compound, method, magnetic moment [Bohr magnetons per atom], experimental value
L12-ordered Ni3Co, DFT-r2SCAN, 1.04, "Ni3Co (alloy, Fm-3m): saturation moment per atom = 0.9625 μB (magnetic induction)"